Simulation summary

When TlAlO2 in P6_3/mmc is calculated with PBEsol, the volume per atom is 12.5 A^3/atom. As measured, TlAlO2 (R-3m) has a volume of 14.90 Å³/atom (diffraction).
We ran r²SCAN+SOC on HfZrAuAg in P4mm and found that its E_f is -0.38 eV atom⁻¹.
When Sr2Pd in I4/mcm is calculated with PET-MAD-S 1.6 (machine-learned potential), the E_f is -0.40 eV atom⁻¹.
We ran HSE06 on La4CuIn3 in Pmm2 (+0.5% uniaxial strain along [010]) and found that its calculated band-gap energy is 0.00 eV.
When NaScGeBr3Cl3 in P1 is calculated with PBEsol, the volume per atom is 27.4 A^3/atom.
We ran PBEsol on NiSc2SiO6 in R-3 and found that its elastic Debye temperature θD is 629.4 K.
When CaLiZrIn in F-43m is calculated with r²SCAN, the E_f is -0.08 eV atom⁻¹.
We ran r²SCAN+D3(BJ)-ATM on Li2HgSiS3Se in Cm and found that its volume per atom is 21.0 A^3/atom.
We ran r²SCAN on Ag2NiSn in P4/mmm and found that its in-plane ρ0 × λ (⊥ c) is 8.684 10⁻¹⁶ Ω m² and its (ρλ)_c is 9.863 10⁻¹⁶ Ω m².
We ran rev-vdW-DF2 on Hf2TiSeS5 in Cm and found that its hole eff. mass (directional harmonic avg.) is 0.304 m_e.
We ran PBEsol on AlBr2I in Cmcm (remark: without LO-TO splitting) and found that its maximum zone-center phonon frequency (no LO-TO splitting) is 320 cm^-1.
When AsSeCl in P3m1 is calculated with rVV10, the calculated minimum direct energy gap is 0.998 eV.
When CaScNi2Al4 in Amm2 is calculated with WC (remark: doubtful: it includes the strain energy of another functional's geometry), the E_f is -0.55 eV atom⁻¹.
When SiC in Imm2 (at 2 GPa) is calculated with GFN1-xTB (tight binding) (remark: without LO-TO splitting), the maximum zone-center phonon frequency (no LO-TO splitting) is 843 cm^-1. When SiC (3-layer polytype, F-43m) at ambient pressure is measured, the highest zone-centre phonon is 795 cm⁻¹ (Raman).
We ran r²SCAN-L on ZnNbPt2 in P4/mmm (on the lattice of MgNbPt2) and found that its electronic density of states near the Fermi level (within about 0.2 eV) is 0.416 states/eV per atom.
We ran PBEsol on Zr2PdSb3 in P-4m2 (+1.5% biaxial strain in the (001) plane) and found that its electronic density of states near the Fermi level (within about 0.2 eV) is 0.548 states/eV per atom, its strain energy per atom is 5.109 meV per atom and its mean biaxial stress (tension positive) is 2.527 GPa.